{"compound": "ordered W0.75Mo0.25", "space_group": "R-3m, #166", "system": "(0001) in-plane biaxial strain of +2%", "method": "DFT-r2SCAN", "near-Fermi-level density of states (DOS, window half-width ≈ 0.2 eV) [states/eV per atom]": 0.442, "Fermi-surface average of v_F [10⁵ m/s]": 7.881, "energy difference ΔE with respect to the unstrained lattice [meV per atom]": 20.66, "mean in-plane stress σ_∥ (positive = tensile) [GPa]": 10.13}
{"compound": "LuYZrTa", "space_group": "Pmm2, #25", "system": "(001) in-plane biaxial strain of -2.25%", "method": "optB88-vdW", "V/N [Å³ per atom]": 23.6}
{"compound": "MgCuO2", "space_group": "Pmn2_1, #31", "method": "MACE-MPA-0 (machine-learned potential)", "remark": "without LO-TO splitting", "maximum zone-center phonon frequency (no LO-TO splitting) [1/cm]": 523}
{"compound": "PdGe", "space_group": "F-43m", "method": "DFT-PBE", "near-Fermi-level density of states (DOS, window half-width ≈ 0.2 eV) [states/eV per atom]": 0.485, "Fermi-surface average of v_F [10⁵ m/s]": 8.837, "total-energy difference E − E_Pnma [meV per atom]": 441.5}
{"compound": "ordered WGe0.5Si1.5", "space_group": "C2/m, #12", "system": "+0.5% [100] uniaxial strain", "method": "DFT-PBEsol", "V/N [Å³ per atom]": 13.8}
{"compound": "NbW2Mo2", "space_group": "Fmmm, #69", "method": "DFT-PBE", "longest W bond length in the first coordination shell [Å]": 3.248}
{"compound": "ZnSn3O4", "space_group": "P4mm, #99", "method": "DFT (LDA)", "directionally averaged hole effective mass (harmonic mean) [m0]": 1.017}
{"compound": "tetragonal barium metatitanate", "system": "(001) in-plane biaxial strain of -1.5%", "method": "GW (G0W0 from PBEsol)", "calculated bandgap energy [eV]": 3.54, "measured": "unstrained BaTiO3 (tetragonal, P4mm): band gap = 3.2 eV"}
{"compound": "Sn3SSe5", "space_group": "P3m1, #156", "system": "(0001) in-plane biaxial strain of +1%", "method": "PBE+D3(BJ)", "V/N [Å³ per atom]": 25.3}
{"compound": "TaCr3VN5", "space_group": "Cm, #8", "system": "+2.4% [010] uniaxial strain", "method": "SCAN", "near-Fermi-level density of states (DOS, window half-width ≈ 0.2 eV) [states/eV per atom]": 0.730, "energy difference ΔE with respect to the unstrained lattice [meV per atom]": 8.376, "uniaxial normal stress (compression negative) [GPa]": 12.72}
{"compound": "Sr2NbSnO6", "space_group": "P4/mmm, #123", "method": "optB88-vdW", "V/N [Å³ per atom]": 14.0}
{"compound": "Heusler MnFe2Al", "space_group": "Fm-3m, #225", "method": "DFT-PBEsol", "remark": "not the ground state", "total magnetic moment per atom [Bohr magnetons per atom]": 0.50, "measured": "saturation moment per atom = 0.3425 μB (2 K, spontaneous magnetization)"}
{"compound": "MnPd2Sb", "space_group": "P4/mmm, #123", "system": "without spin polarization", "method": "rSCAN", "energy difference ΔE with respect to the ferromagnetically initialised state [meV per Mn atom]": 2269}
{"compound": "cubic perovskite caesium calcium fluoride", "space_group": "Pm-3m, #221", "method": "GLLB-SC", "calculated lowest direct band-gap energy E_dir [eV]": 12.53}
{"compound": "CoAl3", "space_group": "Pm-3m, #221", "system": "ε = +2.4% along [111], all other strain components zero", "method": "SevenNet-l3i5 (machine-learned potential)", "remark": "without LO-TO splitting", "maximum zone-center phonon frequency (no LO-TO splitting) [1/cm]": 416}
{"compound": "BaSbBr", "space_group": "Fmmm, #69", "method": "revPBE+D3(BJ)", "heat of formation [eV per atom]": -1.35}